Calculated properties

## Be2SnZn2Te5 (space group Imm2)
PET-OMat-S+D3(BJ) (machine-learned potential) results
formation energy: -0.2 eV/atom

## tetragonal Al2IrW3Ta2 (space group P4mm)
HSE06 hybrid DFT results
remark: doubtful: it includes the strain energy of another functional's geometry
formation energy: -0.2 eV/atom

## rutile SnO2 (space group P42/mnm), -1% uniaxial strain along [001]
rigid-ion Morse (force field) results
remark: without LO-TO splitting
highest zone-center phonon: 860 cm-1
lab value: unstrained SnO2 (rutile, P42/mnm): highest zone-centre phonon = 779.2 cm⁻¹ (powder, Raman)

## trigonal ZnMg5Te6 (space group P-31m)
HISS+SOC results
volume: 26 Å³/atom

## SrCo2Al9 (space group P6/mmm)
DFT (PBEsol) results
density of states within about 0.4 eV of the Fermi level: 0.220 states/eV per atom
shear modulus (Hill average): 62.28 GPa
Young's modulus (Hill average): 151.4 GPa
elastic constant C11: 165.8 GPa
elastic constant C12: 58.65 GPa
elastic constant C13: 47.44 GPa

## monoclinic ordered GeS1.5Se0.5 (space group Pm), using the Hf2S3Se cell parameters
rVV10 results
remark: without LO-TO splitting
highest zone-center phonon: 314 cm-1

## triclinic SnZnCu2S3Se (space group P1), +2% strain along [010], no Poisson relaxation
r2SCAN meta-GGA results
calculated band gap: 0.3 eV

## Hf2SnZrSe8 (space group P3m1)
rVV10 results
formation energy: -1.0 eV/atom

## FeMn3Al4 (space group P4/mmm)
DFT-LDA results
density of states within about 0.2 eV of the Fermi level: 0.780 states/eV per atom
spin polarisation near the Fermi level: -25.52 %
largest spin moment on one atom: 2.274 μB

## PdPt2Sb2 (space group R-3m), +1% uniaxial strain along [1-100]
optB86b-vdW results
density of states within about 0.2 eV of the Fermi level: 0.373 states/eV per atom

## trigonal InSrO6I (space group P312)
DFT (PBEsol) results
static dielectric constant: 10

## hexagonal Ga2S3 (space group P61), +2% biaxial strain in the (11-20) plane
r2SCAN meta-GGA results
remark: without LO-TO splitting
highest zone-center phonon: 404 cm-1
lab value: unstrained Ga2S3 (Cc): highest zone-centre phonon = 407 cm⁻¹ (powder, Raman scattering)

## Ba2ZnH6 (space group P-3m1)
SevenNet-0 (machine-learned potential) results
formation energy: -0.4 eV/atom

## CuAu-ordered CuInS2 (space group P-4m2)
PET-OMat-S (machine-learned potential) results
bulk modulus: 65 GPa
lab value: CuInS2 (I-42d): bulk modulus = 75 GPa

## tetragonal AlGaPbSe4 (space group P4/nbm)
DFT (PBEsol) results
hole mass (harmonic mean over directions): 0.363 m_e
shear modulus (Hill average): 20.41 GPa
Young's modulus (Hill average): 51.92 GPa
elastic constant C11: 55.78 GPa
elastic constant C12: 28.25 GPa

## orthorhombic Pd2Ta (space group Immm), +2.4% isotropic strain within the (001) plane
DFT-LDA results
remark: doubtful: the average over energy may be far from the value at the Fermi level itself, and can even change the other way
density of states within about 0.2 eV of the Fermi level: 0.596 states/eV per atom

## tetragonal IrB (space group P4/nmm)
DFT-LDA results
density of states within about 0.2 eV of the Fermi level: 0.326 states/eV per atom
mean Fermi velocity: 5.289 10⁵ m/s

## cubic MnCo (space group Pm-3m)
vdW-DF results
density of states within about 0.2 eV of the Fermi level: 0.888 states/eV per atom
mean Fermi velocity: 3.186 10⁵ m/s
spin polarisation near the Fermi level: 83.41 %
largest spin moment on one atom: 2.961 μB

## rhombohedral In2YNaBr6 (space group R3), shear strain of +1.8% between the [0001] and [11-20] directions
DFT (PBEsol) results
remark: without LO-TO splitting
highest zone-center phonon: 188 cm-1

## monoclinic Os2Ca2Ge2C (space group C2/m), shear strain of +2.4% between the [010] and [001] directions
DFT (PBEsol) results
lowest optical phonon at the zone centre (negative if imaginary): 103.9 cm⁻¹

## cubic Pt6Mg2B (space group Fm-3m)
rSCAN results
density of states within about 0.2 eV of the Fermi level: 0.530 states/eV per atom

## monoclinic ordered ZnS0.6Te0.4 (space group C2), [010] axis strained uniaxially by +3%
r2SCAN meta-GGA results
calculated band gap: 1.9 eV

## Co2Si (space group P-62m)
r2SCAN meta-GGA results
remark: without LO-TO splitting
highest zone-center phonon: 525 cm-1

## ZnPd2Cu (space group Fm-3m)
HISS+SOC results
density of states within about 0.2 eV of the Fermi level: 0.117 states/eV per atom

## hexagonal Pd3W (space group P63/mmc)
HSEsol results
density of states within about 0.2 eV of the Fermi level: 0.543 states/eV per atom
shear modulus (Hill average): 99.78 GPa
Young's modulus (Hill average): 266.1 GPa
elastic constant C11: 419.0 GPa
elastic constant C12: 223.4 GPa
elastic constant C13: 161.1 GPa

## tetragonal GaCu2AsSe4 (space group I-42m)
HSE06 hybrid DFT results
calculated band gap: 0.5 eV

## orthorhombic Ta2Zr2SiGe (space group Imma), +2% isotropic strain within the (001) plane
r2SCAN meta-GGA results
volume: 19 Å³/atom

## zinc-blende BiIn
r2SCAN meta-GGA results
remark: doubtful: two programs disagree under PBEsol
mean lattice thermal conductivity at 300 K: 9.264 W/(m K)
mean lattice thermal conductivity at 300 K with a single isotope of each element: 9.271 W/(m K)
lab value: BiIn (P4/nmm): thermal conductivity = 0.011 W/(cm K)

## trigonal Ti3TeO5 (space group P31m)
GFN1-xTB (tight binding) results
remark: doubtful: it relaxed to a cell whose proportions differ from the given one's by over 8%
electron effective mass: 3.11 m_e

## hexagonal PtYAs (space group P63mc)
MACE-MPA-0 (machine-learned potential) results
elastic constant C44: 35.92 GPa
Poisson's ratio (Hill average): 0.350
longitudinal speed of sound in a polycrystal: 4.121 km/s
transverse speed of sound in a polycrystal: 1.982 km/s
elastic Debye temperature: 241.9 K

## rhombohedral AlIn4As4Sb (space group R3m), shear strain of +2.25% between the [1-100] and [11-20] directions
GW (G0W0@r²SCAN) results
remark: doubtful: the result may have an error that comes from the set-up or the analysis
calculated smallest direct gap: 0.545 eV

## monoclinic ZnBa2O3 (space group C2/c)
MACE-MPA-0 (machine-learned potential) results
volume: 18 Å³/atom
lab value: volume = 17.36 Å³/atom (diffraction)